crystal; symmetry; system; functional; cell volume per atom [A^3/atom]; expt.
hexagonal MnFeP; -; -; GGA-PBE; 11.5; -
Sm3InC; Pm-3m; -; r2SCAN meta-GGA; 25.8; -
Nb4RhSi; P4/mcc; spin polarization neglected; r2SCAN meta-GGA; 16.7; -
LaAg3O4; Pm-3n; -; r2SCAN meta-GGA; 14.3; -
K2LiGaAs2; Ibam; -; GGA-PBE; 25.8; K2LiGaAs2 (Cmce): volume = 24.63 Å³/atom (diffraction)
MoCl3·H2O; P-1; -; GGA-PBE; 20.2; -
BaSr2CaZn4; Pmmn; -; r2SCAN meta-GGA; 31.8; -
Li2FeGaO4; Pmn21; -; r2SCAN meta-GGA; 10.8; -